First-principles data

Q: What does PBE0@PBE give for WMoO₆ [Pm, no. 6]?
A: The calculated band gap is 3.7 eV.

Q: What does PW91 give for a (010) film of CoNiSi2 (about 12 Å thick (on the ordered crystal's own axes), with Ru for the outermost Co)?
A: The calculated band gap is 0.0 eV.

Task: estimate the mBJ result for InB₂N₃ [Cmc2₁, no. 36].
Answer: calculated band gap 3.6 eV

Experimentally, GeO2 (P42/mnm) has a band gap of 4.68 eV (rutile).
Task: estimate the HSE03 result for rutile GeO₂ [P4₂/mnm, no. 136].
Answer: calculated band gap 3.2 eV

Q: What does PBE0@PBE give for a sheet of Al6Se5S?
A: The calculated band gap is 3.4 eV.

Q: What does HSE06@PBE give for SnSiO₄ [P-42₁m, no. 113]?
A: The calculated band gap is 4.2 eV.

Task: estimate the PBEsol result for a HfTiSi₂(010) slab [P2₁/m, no. 11] (9.3 Å thick layer).
Answer: calculated band gap 0.0 eV

Q: What does PBEsol give for a (001) surface slab of Fe₂Co (~12 Å slab cut parallel to the {110} planes of the cubic parent structure)?
A: The calculated band gap is 0.0 eV.

As measured, bulk Ta2O5 (phase not stated) has a band gap of 4.0 eV.
Task: estimate the PBEsol result for a Ta₂O₅(010) slab [Cmmm, no. 65] (19.5 Å thick layer).
Answer: calculated band gap 0.9 eV

In experiments on bulk Ga2O3 (β, C2/m), the optical gap is 4.7 eV (single crystal, (100) face, UV transmission).
Task: estimate the HSE06@PBE result for a β-Ga₂O₃(100) slab (11.9 Å thick layer).
Answer: calculated band gap 4.0 eV

Task: estimate the r2SCAN result for a HfTaNbC₃(010) slab [Imm2, no. 44] (6.7 Å thick layer).
Answer: calculated band gap 0.0 eV

Task: estimate the r2SCAN result for a (0001) film of Ir2Ni (about 13 Å thick ({111} on the underlying cubic axes)).
Answer: calculated band gap 0.0 eV

Q: What does HSE06@PBE give for a two-dimensional structure of W₂SSe₃ [Pmn2₁, no. 31] (1 layer thick)?
A: The calculated band gap is 2.2 eV.

Task: estimate the revTPSS result for an InGaAlAs₃(11-20) slab [P3m1, no. 156] (8.2 Å thick layer).
Answer: calculated band gap 1.1 eV

Q: What does HSE06@PBE give for Ge₃SiO₈ [C2/m, no. 12]?
A: The calculated band gap is 4.2 eV.

Task: estimate the PBEsol result for Cd6S5Se [P1].
Answer: calculated band gap 0.9 eV

Q: What does PBE+D3(BJ) give for Hf₂ZrS₆ [C2/m, no. 12]?
A: The calculated band gap is 0.8 eV.

Q: What does PBE0@PBE give for NaLi7B4O10 [P1]?
A: The calculated band gap is 6.9 eV.

Q: What does HSE06 give for CdZnP2S6 [C2]?
A: The calculated band gap is 3.1 eV.

In experiments on bulk Mg2Sn (antifluorite, Fm-3m), the band gap is 0.33 eV (0 K).
Task: estimate the PBEsol result for the (111) surface of antifluorite Mg2Sn [Fm-3m] (11.7 Å film).
Answer: calculated band gap 0.2 eV

When bulk Zr2Ir (I4/mcm) is measured, the band gap is 0 eV (a metal, no gap).
Task: estimate the LDA result for the (101) surface of Zr2Ir [I4/mcm] (8.5 Å film).
Answer: calculated band gap 0.0 eV

In the lab, PtS2 (P-3m1) shows a band gap of 0.95 eV (layer-type structure).
Q: What does PBE give for 1T-PtS₂ [P-3m1, no. 164]?
A: The calculated band gap is 0.3 eV.

Task: estimate the RPBE+D3 result for a two-dimensional structure of Al₂SeS [P-3m1, no. 164] (3-layer-thick film).
Answer: calculated band gap 1.5 eV

Measurements on GeSe (Pnma) find a band gap of 1.26 eV (nanostructure, 4 layers, diffuse reflectance).
Task: estimate the LDA result for a two-dimensional structure of α-GeSe (2-layer-thick film).
Answer: calculated band gap 0.7 eV